Calculated properties

formula, symmetry, system, functional, V/N [Å³ per atom], expt.
LiNbO3-type ZnGeO3, R3c, "biaxial ε∥ = -1.6%, (11-20) plane", rigid-ion Morse (force field), 9, -
CoIr2Ni3GeSi5, Pmm2, -, DFT (PBEsol), 12, -
C6H28N6S6Si2, P-1, -, MACE-MPA-0 (machine-learned potential), 11, -
Ag5Au3, P4/mmm, -, DFT (PBEsol), 17, -
C6H4BCl3N2Se, C2/m, under 1.5 GPa pressure, HSE06+D3(BJ), 13, "C6H4BCl3N2Se (C2/m) at ambient pressure: volume 14.43 Å³/atom (296 K, diffraction)"
Cu2NiSn, P4/mmm, -, r2SCAN meta-GGA, 13, Cu2NiSn (Fm-3m): volume 13.26 Å³/atom (diffraction)
LaGeO2Br, I4mm, -, DFT (PBEsol), 18, -
LaSn2NbO6, R-3, -, DFT (PBEsol), 15, -
Zr2MnZn, P4/mmm, -, HSE06 hybrid DFT, 17, -
SrO, P6_3/mmc, "biaxial ε∥ = -1%, (11-20) plane", rigid-ion Morse (force field), 17, unstrained SrO (Fm-3m): volume 14.99 Å³/atom (diffraction)
A15 V3Au, -, "biaxial ε∥ = -0.75%, (111) plane", MS-PBEl, 14, unstrained V3Au (Pm-3m): volume 15.57 Å³/atom (diffraction)
C2H8N2, P2_1/c, -, rVV10, 7, "volume 7.22 Å³/atom (296 K, diffraction)"
Cu2NiAl3, P4/mmm, -, DFT-LDA, 12, -
V5Rh6Ni, Immm, -, DFT (PBEsol), 13, -
C8H10, P21/c, -, HSE06+D3, 9, "volume 9.18 Å³/atom (160 K, diffraction)"
BaPdZn3, Pm-3m, under 6 GPa pressure, HSEsol, 21, -